Calculated properties

ordered CdS0.2Te0.8 (R3m) (-0.8% uniaxial strain parallel to [1-100]) was studied in MN12-SX, where its calculated Eg^dir equals 1.012 eV.

Within GW (G0W0@r2SCAN), BaMg2O3 (Immm) (under 12 GPa pressure) is found to have a calculated Eg^dir of 5.544 eV.

Within MS1, Sr4N2HBr (R-3m) is found to have a calculated Eg^dir of 2.307 eV.

cinnabar mercury(II) telluride (shear strain of +1.2% between the [11-20] and [0001] directions) was studied in HSE06, where its calculated Eg^dir equals 1.455 eV, its strain energy equals 0.281 meV/atom and its stress in shear equals 0.163 GPa. As measured, unstrained HgTe (zincblende, F-43m) has a band gap of 0.0 eV (298 K, zero-gap, direct).

PbCl4 (I-42m) was studied in sX-LDA, where its calculated Eg^dir equals 2.671 eV.

Cs2SrF4 (I4/mmm) was studied in HSE06, where its calculated Eg^dir equals 7.642 eV.

Within DD-PBE0, BaSrMgAs2 (Cmc21) is found to have a calculated Eg^dir of 1.775 eV.

ordered In0.25Ga0.75N (P3m1) was studied in vdW-DF-cx, where its calculated Eg^dir equals 0.646 eV. In the lab, In0.25Ga0.75N (alloy, wurtzite, P63mc) shows a band gap of 2.71 eV (film, spectroscopic ellipsometry).

Within GLLB-SC, SrCa2Sb2 (P-3m1) is found to have a calculated Eg^dir of 3.062 eV.

zinc-blende boron monophosphide (-1.6% uniaxial strain parallel to [001]) was studied in PBEsol, where its calculated Eg^dir equals 3.202 eV. As measured, BP (F-43m) has a smallest direct gap of 4.25 eV (film, photo- and electroreflectance).

Within DSH, Sc2O2S (scandium oxysulphide) (P-3m1) (uniaxially strained by -4.5% along [0001], zero transverse strain) is found to have a calculated Eg^dir of 4.530 eV.

AgCuZnSnSe4 (I-4) was studied in GW (G0W0@HSE06), where its calculated Eg^dir equals 0.787 eV. Experiment gives AgCuZnSnSe4 (alloy, I-4) a band gap of 1.12 eV (film).

Within PBEsol, ordered Si0.5Ge0.5 (P-6m2) is found to have a calculated Eg^dir of 0.464 eV.

ZrSiC2 (P63mc) (-0.75% biaxial strain in the (0001) plane) was studied in LDA, where its calculated Eg^dir equals 0.817 eV.

Within evGW0@r2SCAN, ordered Cd0.75Hg0.25Te (R3m) (+1.5% uniaxial strain parallel to [1-100]) is found to have a calculated Eg^dir of 0.936 eV. As measured, Cd0.75Hg0.25Te (alloy, F-43m) has an optical gap of 1.03 eV (film, electrodeposited, annealed at 300 C, optical absorption).

SrH2 (strontium dihydride) (Pnma) (in the CaH2 lattice) was studied in PBEsol, where its calculated Eg^dir equals 3.605 eV.

Within evGW0@PBEsol, SrS (strontium monosulfide) (R3m) is found to have a calculated Eg^dir of 4.453 eV. Experiment gives SrS (NaCl type, Fm-3m) a smallest direct gap of 4.83 eV (single crystal, 2 K, direct gap at X point).

Within HSE06, LaHgAsO (P4/nmm) is found to have a calculated Eg^dir of 0.850 eV.

Within PBEsol0, In2BN2P (Imm2) is found to have a calculated Eg^dir of 1.365 eV.

TlCdRhCl6 (P312) (-1% biaxial strain in the (10-10) plane) was studied in HSE06, where its calculated Eg^dir equals 3.385 eV, its strain energy equals 0.526 meV/atom and its mean in-plane normal stress in the tension-positive convention equals -0.294 GPa.

KLi2Sb (Fm-3m) was studied in r²SCAN, where its calculated Eg^dir equals 2.192 eV.

Within revTPSS, wolframite InTaO4 (P2/c) (+0.5% biaxial strain in the (001) plane) is found to have a calculated Eg^dir of 4.004 eV.

Within LDA (VWN), NaGaSe2 (P-3m1) is found to have a calculated Eg^dir of 1.015 eV.

KAuBr2 (P63/mmc) (in the KAuCl2 lattice) was studied in HISS+SOC, where its calculated Eg^dir equals 4.855 eV.

Within PBEsol, InHCl (I4/mmm) is found to have a calculated Eg^dir of 2.628 eV.

Within B3PW91, SnSi5 (P3m1) (-1.5% biaxial strain in the (0001) plane) is found to have a calculated Eg^dir of 1.647 eV.

LiCaN (P42/mmc) was studied in LDA, where its calculated Eg^dir equals 1.610 eV.

Zn2GeO4 (Imma) was studied in HSE06, where its calculated Eg^dir equals 3.410 eV. Measurements on Zn2GeO4 (willemite, R-3) find a band gap of 4.6 eV.

Within LDA+SOC, Sc2InAlN4 (P3m1) (in the Sc2GaAlN4 lattice) is found to have a calculated Eg^dir of 2.133 eV.

Within rMS-RPBEl, InNbO4 (indium orthoniobate) (Pnc2) (+1.2% (001) biaxial strain) is found to have a calculated Eg^dir of 3.458 eV.

Within r2SCAN+rVV10, SnZnSeTe (Pmn21) is found to have a calculated Eg^dir of 1.271 eV.

ordered Ge0.5Si0.5O2 (Cmmm) (shear strain of +4.5% between the [001] and [100] directions) was studied in HSE06, where its calculated Eg^dir equals 5.242 eV.